compound  space group  system  functional  remark  result  measured
LuGa2AlO6  Cm, #8  -  SCAN  -  conduction-band effective mass 0.35 m₀  -
KGaF4  I-4m2, #119  -  r2SCAN  -  mean electronic dielectric constant ε_∞ 1.887  -
WMoSe3Te  -  sheet, uniaxially strained by +1.5% along a shortest lattice vector, transverse dimensions unchanged  rev-vdW-DF2  doubtful  E_vac − E_VBM 5.53 eV  -
Na2MnF4  I4/mmm  -  LDA  doubtful  m_h* (harmonic average over directions) 5.001 m₀  -
GeBi4Te7  P-3m1, #164  at a pressure of 4 GPa  vdW-DF2  -  mean atomic volume 34.7 Å3/atom  -
SrVMn2O7  Pmmn, #59  -  PBE+U  -  formation energy per atom -2.15 eV/atom  -
Hg4ZnSe5  R3m  -1% biaxial strain in the (0001) plane  PBEsol  -  strain energy 1.533 meV per atom; half-trace of the in-plane stress tensor (compression negative) -0.846 GPa  -
Ca2NiH4  Cmmm, #65  -  r2SCAN  -  formation energy per atom -0.46 eV/atom  -
Ge2HfSnO6  P4/m  -  MACE-MPA-0 (machine-learned potential)  -  bulk modulus B 158 GPa  -
rock-salt VC  -  -  GFN1-xTB (tight binding)  -  mean atomic volume 8.8 Å3/atom  volume 9.14 Å³/atom (diffraction)
Si7C6Ge  Cm  -  AM05  -  near-Fermi-level density of states (DOS, window half-width ≈ 0.4 eV) 0.131 states/eV per atom  -
PtAgCuAl  Pmmm  -0.8% uniaxial strain along [010]  SevenNet-l3i5 (machine-learned potential)  -  mean atomic volume 14.7 Å3/atom  -
ZrGeSi  C2/c, #15  -1.2% [001] uniaxial strain  PBEsol  -  near-Fermi-level density of states (DOS, window half-width ≈ 0.2 eV) 0.319 states/eV per atom; strain energy 2.233 meV per atom; σ (uniaxial, tension positive) -3.518 GPa  -
W3Mo5N8  P-3m1, #164  -  rSCAN  -  near-Fermi-level density of states (DOS, window half-width ≈ 0.4 eV) 0.365 states/eV per atom  -
Mg2GeO4  P-3m1, #164  (0001) biaxial strain, ε = +1%  PBE  without LO-TO splitting  highest Γ-point phonon frequency 745 cm-1  unstrained Mg2GeO4 (Fd-3m): highest zone-centre phonon 777 cm⁻¹ (powder, Raman)
CdZnSSe  R3m, #160  (0001) biaxial strain, ε = +1%  r2SCAN  -  mean atomic volume 24.3 Å3/atom  -